{"compound": "fcc Cu", "method": "PET-OMat-S (machine-learned potential)", "Voigt–Reuss–Hill shear modulus [GPa]": 48.93, "aggregate Young's modulus Y (VRH) [GPa]": 132.0, "elastic constant C11 [GPa]": 177.9, "elastic constant C12 [GPa]": 128.9, "elastic constant C44 [GPa]": 77.52, "Hill-averaged Poisson ratio": 0.349, "observed": "shear modulus 48.3 GPa (293 K, 99.9% purity), Young's modulus 129.8 GPa (298 K, OFHC grade), C11 168 GPa (fcc, single crystal, 298 K), C12 121 GPa (single crystal, 300 K), C44 75.8 GPa (fcc, single crystal, listed beside 0 K calculations), Poisson's ratio 0.33 (polycrystal, cast)"}
{"compound": "Si₇C", "space_group": "P4̄3m", "method": "RPBE", "average DOS within approximately ±0.4 eV of the Fermi level [states/eV per atom]": 0.066}
{"compound": "(100)-oriented ordered Hf₀.₅Ti₀.₅O₂ surface", "space_group": "Pmma", "system": "d_slab = 7.8 Å", "method": "DFT (PBEsol)", "VBM depth below vacuum [eV]": 6.80}
{"compound": "InZnSiN₃", "space_group": "Cc", "method": "DFT (r2SCAN)", "remark": "doubtful", "heat of formation [eV/atom]": -0.68}
{"compound": "CdZnO2", "space_group": "P4/mmm", "system": "(110) surface, 9.1 Å film", "method": "PW91", "average DOS within approximately ±0.2 eV of the Fermi level [states/eV per atom]": 0.040}
{"compound": "Ba₂NiWO₆", "space_group": "Fm3̄m", "method": "DFT (PBEsol)", "remark": "doubtful", "theoretical band gap [eV]": 0.91, "observed": "band gap 3.2 eV (powder, UV-visible diffuse reflectance)"}
{"compound": "(010)-oriented In₂GaPAs₂ surface", "space_group": "Cm", "system": "d_slab = 6.2 Å", "method": "revTPSS", "VBM depth below vacuum [eV]": 5.04}
{"compound": "K₂Na₄MnCl₈", "space_group": "I4/mmm", "method": "PET-OMat-S (machine-learned potential)", "bulk modulus B [GPa]": 19}
{"compound": "HgZn5Se6", "space_group": "Pm", "method": "PET-OMat-S (machine-learned potential)", "bulk modulus B [GPa]": 53}
{"compound": "AgSe", "space_group": "F4̄3m", "method": "revPBE+D3(BJ)", "remark": "doubtful: it includes the strain energy of another functional's geometry", "heat of formation [eV/atom]": 0.28}
{"compound": "Cd2HgZn2Se3S2", "space_group": "Cm", "method": "DFT (PBEsol)", "directional harmonic mean hole mass ⟨1/m_h*⟩⁻¹ [mₑ]": 0.176, "ΔE_mix vs. Cm Cd₂HgZn₂S₅ and Cm Cd₂HgZn₂Se₅ [meV atom⁻¹]": -0.650}
{"compound": "SrHBr", "space_group": "P4/nmm", "system": "(100) surface, 8.4 Å film", "method": "PBE+D3", "theoretical direct band gap [eV]": 3.855}
{"compound": "B2 YRh", "space_group": "Pm-3m", "system": "(110) surface, 7.2 Å film", "method": "DFT (PBEsol)", "average DOS within approximately ±0.2 eV of the Fermi level [states/eV per atom]": 0.644}
{"compound": "matlockite-type SrFCl", "system": "substitutional Se impurity at the Cl site, site fraction 1/8", "method": "DFT (r2SCAN)", "total spin moment m_s of the cell [Bohr magnetons]": 0.998, "largest single-site spin moment (m_max) [Bohr magnetons]": 0.505}
{"compound": "ZrTiSi2", "space_group": "Pmn21", "system": "(100) surface, 3.7 Å film", "method": "DFT-LDA", "workfunction [eV]": 4.27}
{"compound": "Cd₂MgZnS₃Te", "space_group": "Pm", "method": "HSE06+D3(BJ)", "theoretical largest E_g near the Fermi energy [eV]": 2.067, "theoretical E_LUMO − E_HOMO [eV]": 2.067}
{"compound": "CuPt-ordered In₀.₅Ga₀.₅P", "space_group": "R3m", "system": "neutral vacancy on the P sublattice (next to 1 Ga and 3 In), 28-atom supercell, referenced to the pure elements", "method": "DFT (PBE)", "remark": "doubtful: it includes the strain energy of another functional's geometry", "formation energy E_f [eV]": 1.92}
{"compound": "wurtzite AlN", "system": "neutral N interstitial, Al-rich limit, 48-atom supercell", "method": "DFT (PBEsol)", "formation energy E_f [eV]": 7.59}
{"compound": "YLuTa₂O₈", "space_group": "C2", "method": "DFT-LDA", "cell volume per atom [Å³ per atom]": 11.6}
{"compound": "(110)-oriented NaCl-type SnSb surface", "system": "d_slab = 12.9 Å", "method": "DFT (PBE)", "remark": "doubtful: it includes the strain energy of another functional's geometry", "surface energy σ [J/m²]": 0.29}
{"compound": "TiNbO₄", "space_group": "I4̄m2", "method": "DFT (PBE)", "remark": "doubtful", "average DOS within approximately ±0.4 eV of the Fermi level [states/eV per atom]": 0.497, "spin polarization near E_F [%]": 45.49}
{"compound": "ordered Al₀.₂₅In₀.₇₅P", "space_group": "P4̄3m", "method": "DFT (PBE)", "heat of formation [eV/atom]": -0.32}
{"compound": "ordered AlAs₀.₅Sb₀.₅", "space_group": "R3m", "method": "PET-OMat-S (machine-learned potential)", "heat of formation [eV/atom]": -0.28}
{"compound": "TiTaNb₂N₄", "space_group": "P3m1", "method": "DFT (PBE)", "average DOS within approximately ±0.4 eV of the Fermi level [states/eV per atom]": 0.303}